Computed values

We ran HSE06 on BaPbSc4O8 (Pm, No. 6) and found that its calculated minimum direct energy gap is 5.222 eV.
When Si13C (Imm2, No. 44) is calculated with r2SCAN0, the calculated minimum direct energy gap is 1.245 eV.
We ran TM on ordered CdS0.8Se0.2 (I4/m, No. 87) (-2% uniaxial strain along [001]) and found that its calculated minimum direct energy gap is 0.804 eV.
We ran HSE06+D3(BJ) on C28H16S2 (P2_1/c, No. 14) (at 4.5 GPa) and found that its calculated minimum direct energy gap is 2.603 eV.
In the lab, GaN (P63mc) shows a shear modulus of 123 GPa (isotropic average of measured elastic constants) and a Young's modulus of 295 GPa (nanoindentation). In the lab, GaN (hexagonal, P63mc) shows a band gap of 3.4 eV. When rocksalt gallium nitride (Fm-3m, No. 225) is calculated with HSE06, the calculated minimum direct energy gap is 4.223 eV, the shear modulus (VRH average) is 165.4 GPa, the Young's modulus E in the Hill approximation is 406.8 GPa, the single-crystal elastic constant C11 is 380.0 GPa, the single-crystal elastic constant C12 is 185.9 GPa and the single-crystal elastic constant C44 is 236.5 GPa.
When SnPSe (Pnna, No. 52) is calculated with HSE06, the calculated minimum direct energy gap is 2.129 eV.
When Zn2Sn2As3P (C2) is calculated with GW (G₀W₀@HSE06), the calculated minimum direct energy gap is 1.069 eV.
When WAlS4 (C2/m, No. 12) is calculated with HSE06, the calculated minimum direct energy gap is 1.120 eV.
When C9H11NO3 (P1, No. 1) is calculated with DD-r2SCANH, the calculated minimum direct energy gap is 6.376 eV.
We ran SCAN on HfZrMo4O16 (C2) (+1% biaxial strain in the (001) plane) and found that its calculated minimum direct energy gap is 3.316 eV.
We ran DD-RSH-CAM on C5H5NO3S (P2_1/c, No. 14) and found that its calculated minimum direct energy gap is 6.253 eV.
We ran ωB97X on C22Br14 (C2/m, No. 12) and found that its calculated minimum direct energy gap is 6.904 eV.
We ran GW (G₀W₀@HSE06) on B4BiAsSb2 (Amm2) (-0.8% biaxial strain in the (001) plane) and found that its calculated minimum direct energy gap is 1.162 eV and its optical transition energy (median) is 5.457 eV.
We ran DD-RSH-CAM on LiO2I (Cmcm, No. 63) and found that its calculated minimum direct energy gap is 4.096 eV.
We ran QSGW on InBN2 (P3m1, No. 156) and found that its calculated minimum direct energy gap is 2.258 eV.
We ran HISS on C10H12N2O8S2 (P-1) and found that its calculated minimum direct energy gap is 5.510 eV.